Calculations on cadmium antimonide (No. 216) with PET-OMat-S (machine-learned potential) yield a volume of 35.1 Å3/atom. Measurements on CdSb (Pbca) find a volume of 28.46 Å³/atom (diffraction).
Calculations on W$_2$SeTe$_3$ (No. 164) with rev-vdW-DF2 yield a volume of 24.2 Å3/atom.
Calculations on HfNb$_3$Si$_4$ (No. 6) (uniaxial strain ε = +2.4% along [100]) with PBE yield a volume of 16.1 Å3/atom.
With PBEsol, we obtain for Mg$_2$ScPO$_2$ (No. 139) (under an applied pressure of 16 GPa) a volume of 12.0 Å3/atom.
With PBEsol, we obtain for CrFeHgZn (No. 99) (under an applied pressure of 6 GPa) (remark: not the ground state) a volume of 14.0 Å3/atom.
With GFN1-xTB (tight binding), we obtain for Ga6AlInP8 (Pm) (-0.8% uniaxial strain along [010]) a volume of 22.6 Å3/atom.
Calculations on GaAl$_2$P$_3$ (No. 8) (uniaxial strain ε = +3% along [001]) with CHGNet 0.3.0 (machine-learned potential) yield a volume of 21.0 Å3/atom.
With PET-MAD-S 1.6 (machine-learned potential), we obtain for Ti$_2$NbN$_3$ (No. 139) a volume of 10.0 Å3/atom.
With LDA, we obtain for MnNi$_2$Cu (No. 65) (remark: not the ground state) a volume of 10.5 Å3/atom.
With LDA, we obtain for Ag6InSn (P4/mmm) a volume of 17.6 Å3/atom.
With MEAM (force field), we obtain for MnFeNi2 (Imm2) (+0.5% biaxial strain in the (001) plane) a volume of 11.6 Å3/atom.
Calculations on YInN2 (R-3m) with PET-OMAD-S+D3(BJ) (machine-learned potential) yield a volume of 13.0 Å3/atom.